First-principles data

[r2SCAN] cubic CdTe3 (space group Im-3m, cubic): ΔE_f = -0.2 eV/atom
[r²SCAN+rVV10] monoclinic SrAlGeN3 (space group Cc, monoclinic): ΔE_f = -1.1 eV/atom
[r2SCAN] K-beta-alumina (KAl11O17): ΔE_f = -3.2 eV/atom
[r²SCAN+rVV10] HgCdIn4Se8 (space group F-43m): ΔE_f = -0.6 eV/atom
[r²SCAN+rVV10] Sb5Se5S2 (space group C2/m): ΔE_f = -0.2 eV/atom
[r²SCAN+rVV10] monoclinic Rb2PrSbSe4 (space group P2_1/m, monoclinic): ΔE_f = -1.4 eV/atom
[r²SCAN+U] cubic Ba2CuNbO6 (space group Fm-3m, cubic): ΔE_f = -2.6 eV/atom
[PBE0] BeCl2 (space group P213): ΔE_f = -1.5 eV/atom; vs lab value: BeCl2 (phase not stated): formation enthalpy -468.6 kJ/mol (298 K)
[r2SCAN] orthorhombic Au2Be3 (space group Cmcm, orthorhombic): ΔE_f = -0.1 eV/atom
[r2SCAN] ZrN (space group R-3m): ΔE_f = -1.9 eV/atom; vs lab value: ZrN (Fm-3m): formation enthalpy -87 kcal/mol (298 K)
[r2SCAN] cubic LaPtSb (space group F-43m, cubic): ΔE_f = -1.3 eV/atom
[PBEsol] monoclinic Ca5Sm2Rh (space group P2_1/m, monoclinic): ΔE_f = -0.2 eV/atom
[r2SCAN] cubic ScRu2Ga (space group Fm-3m, cubic): ΔE_f = -0.5 eV/atom
[r²SCAN+rVV10] tetragonal Ta5SiSb2 (space group I4/mcm, tetragonal): ΔE_f = -0.3 eV/atom
[r²SCAN+rVV10] tetragonal MgBeC (space group P4/nmm, tetragonal): ΔE_f = 0.0 eV/atom
[PBEsol] cubic SrVO3: ΔE_f = -2.9 eV/atom
[r2SCAN] tetragonal HfTa2Nb5 (space group P4/mmm, tetragonal): ΔE_f = 0.0 eV/atom
[r²SCAN+rVV10] orthorhombic Ba3TiTe5 (space group Imm2, orthorhombic): ΔE_f = -1.6 eV/atom
[r²SCAN+rVV10] trigonal InAs2O6 (space group P-31m, trigonal): ΔE_f = -1.4 eV/atom
[r2SCAN] trigonal Al15BN16 (space group P3m1, trigonal): ΔE_f = -1.5 eV/atom
[r2SCAN] tetragonal ZnGa2GeAs4 (space group I-42m, tetragonal): ΔE_f = -0.3 eV/atom
[r²SCAN+rVV10] tetragonal Sr3Ag8TiNb3O13 (space group P4/n, tetragonal): ΔE_f = -2.2 eV/atom
[r2SCAN] tetragonal Hg2Zn (space group I4/mmm, tetragonal): ΔE_f = 0.1 eV/atom
[r²SCAN+rVV10] 2H-MoTe2 (space group P6_3/mmc, hexagonal): ΔE_f = -0.3 eV/atom; vs lab value: MoTe2 (P21/m): formation enthalpy -84 kJ/mol (powder, 298.15 K, quoted from O'Hare and Hope)
[r²SCAN+U] La2Ni2O5 (space group C2/c): ΔE_f = -2.6 eV/atom
[r²SCAN+rVV10] ScMo2S4Cl3 (space group P312): ΔE_f = -1.6 eV/atom
[r²SCAN+U] monoclinic FeNbO4 (space group C2/m, monoclinic): ΔE_f = -2.5 eV/atom
[revTPSS] orthorhombic Fe5Si3 (space group Cmmm, orthorhombic): ΔE_f = -0.5 eV/atom; vs lab value: Fe5Si3 (P63/mcm): formation enthalpy -245 kJ/mol (298 K)
[r2SCAN] TiReAl2 (space group Fm-3m): ΔE_f = -0.3 eV/atom
[r²SCAN+rVV10] cubic In4Al3Si3O12Br (space group P-43n, cubic): ΔE_f = -2.4 eV/atom
[r²SCAN+rVV10] rhombohedral CaCo2GeO6 (space group R-3, rhombohedral): ΔE_f = -2.0 eV/atom
[r²SCAN+rVV10] BiCd2SbI4 (space group P2/m): ΔE_f = -0.5 eV/atom